DFT results

At the r²SCAN+rVV10 level, Cd<sub>2</sub>P<sub>2</sub>Se<sub>6</sub> (cadmium phosphorus triselenide) (R-3, rhombohedral) shows a net moment of 0.00 μB per atom. At the r²SCAN+rVV10 level, Pb3CdI8 (R-3m) shows a net moment of 0.00 μB per atom. According to r²SCAN+rVV10, Ba<sub>4</sub>N<sub>2</sub>IBr (R-3m, rhombohedral) has a volume of 30.0 Å³ per atom. At the Boltzmann equation in PET-MAD (on a structure that the potential relaxed and DFT didn't) level, SrGeP<sub>2</sub>O<sub>8</sub> (P-3, trigonal) (temperature: 300) shows a free path beyond which half of the heat is carried at 300 K by the Boltzmann equation in a learned potential of 3.7 nm. At the DFT-r2SCAN level, TaNb (Cmme, orthorhombic) shows a net moment of 0.00 μB per atom. According to DFT-HSE06, double perovskite strontium yttrium tantalate has a computed band gap of 5.50 eV. Experiment gives it a band gap of 4.7 eV (powder, diffuse reflectance). According to phonons alone in PBEsol, at 300 K, SrNiGeH (P4/nmm) has a mean free path of electrons at 300 K of 4.1 nm. At the r²SCAN+rVV10 level, monoclinic Lu2AgCuTe4 (Cm) shows an energy of formation of -0.96 eV per atom. At the DFT-PBEsol level, Mg<sub>2</sub>PdPt (I4/mmm, tetragonal) shows a net moment of 0.00 μB per atom. At the DFT-r2SCAN level, Ta<sub>2</sub>VSiC (Cmcm, orthorhombic) shows a volume of 13.4 Å³ per atom. At the r²SCAN+rVV10 level, Ba<sub>3</sub>Zr<sub>2</sub>Se<sub>3</sub>S<sub>4</sub> (I4/mmm, tetragonal) shows a volume of 27.8 Å³ per atom. According to DFT-r2SCAN, Ac<sub>2</sub>Zr<sub>3</sub>O<sub>9</sub> (P-3c1, trigonal) has a computed band gap of 4.15 eV. At the GW (G₀W₀@r²SCAN) level, LiBe<sub>2</sub>AlS<sub>4</sub> (I-4, tetragonal) shows a computed band gap of 5.03 eV. At the r²SCAN+rVV10 level, RbNaO (P4/nmm, tetragonal) shows a volume of 17.4 Å³ per atom. According to DFT-HSE06, ZnScGaO<sub>4</sub> (R3m, rhombohedral) has a computed band gap of 4.25 eV. According to r²SCAN+rVV10, Zn2Os(CN)6 (Immm) has a net moment of 0.00 μB per atom. At the an independent-particle absorption spectrum (r²SCAN, shifted to HSE06's gap) level, CaCdO<sub>2</sub> (P4/mmm, tetragonal) shows an electronic permittivity by independent particles of 4.21, a long-wave birefringence by independent particles of 0.006, a long-wave refractive index by independent particles of 2.05, a spread of the onset of absorption between polarisations of 0.10 eV and a computed height of the onset of absorption above the band gap of 1.05 eV. According to DFT-r2SCAN, Sr<sub>2</sub>ZnSi<sub>2</sub>O<sub>7</sub> (strontium zinc silicate) (P-42<sub>1</sub>m, tetragonal) has a density-of-states mass of the electrons of 0.45 mₑ, an electron mass in the lightest direction of 0.44 mₑ, an electron mass in the heaviest direction of 0.50 mₑ, an electrons' distance to the next band at their edge of 2.00 eV, a density-of-states mass of the holes of 2.80 mₑ and a hole mass in the lightest direction of 1.93 mₑ. At the DFT-r2SCAN level, Th<sub>3</sub>OsGa<sub>2</sub>Al<sub>3</sub> (P-62m, hexagonal) shows a density of 9.35 g/cm³, an energy above competing phases of -18 meV/atom, a cohesive energy of 5.35 eV/atom and a states at Fermi level of 0.39 per eV per atom. At the r²SCAN+rVV10, for the best-conducting or the mean polarisation level, C40 tantalum disilicide (remark: above a zero of ε1 at 0.86 eV that is too damped to count) shows an energy of the lowest plasmon for the best-conducting or the mean polarisation of 21.25 eV. According to r²SCAN+rVV10, Al<sub>2</sub>TeS<sub>4</sub> (I4/m, tetragonal) has an energy of formation of -0.87 eV per atom. At the DFT (LDA) level, Si8BAs (P1) (compare: mixture) shows a volume in LDA of 18.07 Å³ per atom and a formation energy in LDA of -0.004 eV per atom. According to DFT-r2SCAN, Y<sub>2</sub>Sc<sub>2</sub>Pb<sub>2</sub>C (I4/mmm, tetragonal) has an energy of formation of -0.88 eV per atom. At the r²SCAN+D4 level, BiSbSeS<sub>2</sub> (P3m1, trigonal) shows a volume of 26.7 Å³ per atom.